Computed values

| Formula | Space group | System | expt. | Method | Remark | Result |
|---|---|---|---|---|---|---|
| Ca₃SbN | Pm3̄m, #221 | - | - | strained cells' levels (r2SCAN, without spin-orbit coupling) | - | hole deformation potential 2.3 eV |
| KYBeF6 | P21/m | - | - | Boltzmann equation in r2SCAN | - | relative coherence contribution to the lattice thermal conductivity at 300 K (BTE, r2SCAN) 40.35 %; ratio of κL in the most conductive direction to that in the least conductive at 300 K (Boltzmann transport, r²SCAN) 1.50; lowest principal lattice thermal conductivity at 300 K from the phonon Boltzmann equation with r2SCAN force constants 1.01 W m⁻¹ K⁻¹; ⟨Γ/ω⟩ (phonon BTE, r2SCAN, 300 K) 7.15 %; average lattice thermal conductivity at 300 K (r2SCAN) 1.24 W m⁻¹ K⁻¹ |
| MgZr₄C₃ | R3̄m, #166 | - | - | r²SCAN | - | width of the hyperbolic energy window 0.00 eV; chroma C* 2; CIELAB lightness 75.3; a* (+ red, − green) -1; CIE b* -2; minimum ħω_p over polarizations 2.15 eV |
| AgInTe2 | I-42d | - | thermal conductivity 0.8 W/(m K) (chalcopyrite, polycrystal, total thermal conductivity), thermal conductivity 0.015 W/(cm K) (chalcopyrite) | r²SCAN | - | lattice thermal conductivity along the a axis at 300 K from the Boltzmann transport equation with r2SCAN 1.83 W m⁻¹ K⁻¹; κL along b at 300 K (r2SCAN, phonon BTE) 1.83 W m⁻¹ K⁻¹; lattice thermal conductivity along the c axis at 300 K (BTE, r2SCAN) 2.01 W m⁻¹ K⁻¹; phonon mean free path at 50% cumulative lattice thermal conductivity at 300 K (BTE, r2SCAN) 138.1 nm; r2SCAN-BTE orientationally averaged lattice thermal conductivity at 300 K in the isotopically pure limit 1.89 W m⁻¹ K⁻¹; 4-phonon to total scattering rate ratio for heat-carrying modes (phonon BTE, r2SCAN, 300 K) 30.1 % |
| AgCd₂AlSe₄ | I4̄2m, #121 | - | - | PBEsol, with HSE06's band energies | - | weighted hole mobility μ(m*_DOS/me)^(3/2) 61 cm²/Vs; in-plane hole mobility (ab plane of a tetragonal, trigonal or hexagonal crystal) 28 cm²/Vs |
| Cu2BeGeSe4 | I-4 | - | - | r²SCAN | - | D_calc 5.38 g cm⁻³; energy relative to competing phases 8 meV per atom; cohesive energy Ec 3.65 eV/atom |
| sulvanite-type copper tantalum telluride | - | - | - | HSEsol | - | theoretical bandgap 1.76 eV |
| LiCaN | Pnma, #62 | - | - | Boltzmann equation in r2SCAN | - | relative coherence contribution to the lattice thermal conductivity at 300 K (BTE, r2SCAN) 4.51 %; ratio of κL in the most conductive direction to that in the least conductive at 300 K (Boltzmann transport, r²SCAN) 1.72; lowest principal lattice thermal conductivity at 300 K from the phonon Boltzmann equation with r2SCAN force constants 6.91 W m⁻¹ K⁻¹; ⟨Γ/ω⟩ (phonon BTE, r2SCAN, 300 K) 1.98 %; average lattice thermal conductivity at 300 K (r2SCAN) 9.01 W m⁻¹ K⁻¹ |
| Mn₃Co₄Al | I4/mmm, #139 | - | - | r²SCAN | - | G 126 GPa; Young's modulus 313 GPa |
| Y₂HfN₃ | Immm, #71 | - | - | r²SCAN | - | D_calc 8.22 g cm⁻³; energy relative to competing phases 22 meV per atom; cohesive energy Ec 6.79 eV/atom; DOS(EF) 0.18 per eV per atom |
| K₆Ti₂O₇ | P2₁/c, #14 | - | - | G0W0 from r2SCAN | - | electron complexity factor (G0W0) 1; smallest principal electron effective mass (G₀W₀) 0.55 m_e; assured Nv*K* for electrons from one-shot GW 1; assured m*_DOS,e (G₀W₀) 0.66 m_e |
| ErFeAl | Amm2, #38 | - | - | r²SCAN | - | G 60 GPa; Young's modulus 146 GPa |
| BiCd₂O₂(AsO₄) | Cmc2₁, #36 | gap: own, wavelength: 589, thickness: 500 | - | r2SCAN with independent particles and r2SCAN's gap, at long wavelengths | - | long-wavelength refractive index (IPA) 2.09; static birefringence Δn (IPA) 0.088 |
| TiV₂O₄ | Imma, #74 | temperature: 300, grain: 50 | - | Boltzmann equation in the hybrid HSE06 | without scattering by spins | average lattice thermal conductivity at 300 K from the Boltzmann transport equation (HSE06) 13.00 W m⁻¹ K⁻¹; lattice contribution to the thermal conductivity at 300 K, minimized over direction (Boltzmann equation, HSE06 hybrid functional) 8.40 W m⁻¹ K⁻¹; lattice thermal conductivity anisotropy ratio κ_max/κ_min at 300 K (BTE, HSE06) 2.46; average lattice thermal conductivity at 300 K for a grain size of 50 nm (HSE06) 7.2 W m⁻¹ K⁻¹ |
| Ba2HgI6 | P21/c | - | - | r2SCAN+rVV10 | - | theoretical bandgap 2.02 eV |
| tetragonal spinel zinc manganese oxide | - | - | refractive index 2.1 (at 589 nm, least principal value) | HSE06 with independent particles, at long wavelengths | - | long-wavelength birefringence in the independent-particle approximation with HSE06 bands 0.248; static refractive index (HSE06, independent-particle approximation) 2.05 |
| TaAl₂ | Pnma, #62 | - | - | the Boltzmann equation for a metal (on r2SCAN's electron-phonon coupling, with PBEsol's spin-orbit correction) | - | electron λ_mfp (300 K, r2SCAN, any SOC correction applied) 6.7 nm; phonon contribution to the electrical resistivity at 300 K at the r2SCAN level, with any spin-orbit coupling (SOC) correction included 28.31 μΩ cm; ρ(300 K) for 8 nm × 8 nm wire (r2SCAN, SOC-corrected where applicable) 41.4 μΩ cm; Drude momentum relaxation time of electrons at 300 K in r2SCAN, with any spin-orbit coupling correction included 12.0 fs; electrical resistivity anisotropy ratio (max/min) 1.82; ρph(300 K) along the most conductive axis 23.01 μΩ cm |
| alpha-gallium oxide hydroxide | - | - | - | r²SCAN | - | lattice thermal conductivity along the a axis at 300 K from the Boltzmann transport equation with r2SCAN 8.69 W m⁻¹ K⁻¹; κL along b at 300 K (r2SCAN, phonon BTE) 17.52 W m⁻¹ K⁻¹; lattice thermal conductivity along the c axis at 300 K (BTE, r2SCAN) 9.66 W m⁻¹ K⁻¹; phonon mean free path at 50% cumulative lattice thermal conductivity at 300 K (BTE, r2SCAN) 39.4 nm; r2SCAN-BTE orientationally averaged lattice thermal conductivity at 300 K in the isotopically pure limit 12.05 W m⁻¹ K⁻¹; 4-phonon to total scattering rate ratio for heat-carrying modes (phonon BTE, r2SCAN, 300 K) 4.0 % |
| SrCa₂(PO₄)₂ | R3̄m, #166 | - | - | G0W0 from r2SCAN (with r2SCAN's spin-orbit coupling added) | - | theoretical direct bandgap Eg,dir (G0W0 with SOC) 8.75 eV; theoretical G₀W₀+SOC gap difference Eg(direct) − Eg(fundamental) 0.00 eV |
| CsRb₂Ho(PO₄)₂ | P3̄m1, #164 | - | - | HSE | 4f levels left out | theoretical direct gap Eg^dir 6.93 eV |
| (101̄2) AlSiO₃ surface | P3̄1m, #162 | - | - | r2SCAN+rVV10 | - | surface energy γ 2.05 J/m^2 |
| (2 0 1̄) Ca₃RhGa₃ surface | C2/m, #12 | - | - | r²SCAN | - | vacuum work function 2.61 eV |
| PbMn₇O₁₂ | Im3̄, #204 | - | PbMn7O12 (R-3): ordered moment 3.64 μB (for Mn, the largest of three sites' main Fourier components, at 1.5 K, by neutron diffraction, on a powder) | r²SCAN | - | largest atomic magnetic moment 3.36 μ_B; net magnetization 1.54 T; magnitude of the spin polarisation of the Fermi-level density of states 100 % |
| InSiS₃ | P3̄1m, #162 | - | - | r²SCAN | - | average volume per atom 22.9 Å³/atom |